First-principles data

Experiment gives unstrained AgCd2GaSe4 (Pmn21) a band gap of 1.7 eV (293 K, optical absorption edge).
Task: estimate the hybrid DFT (HSE06) result for AgCd₂GaSe₄ [Cm] (+1% isotropic strain within the (010) plane).
Answer: calculated smallest direct gap 0.624 eV

Q: What does SCAN give for Cu2Ni3Sn2 [C2/m] (at 3 GPa)?
A: The density of states within about 0.2 eV of the Fermi level is 0.547 states/eV per atom.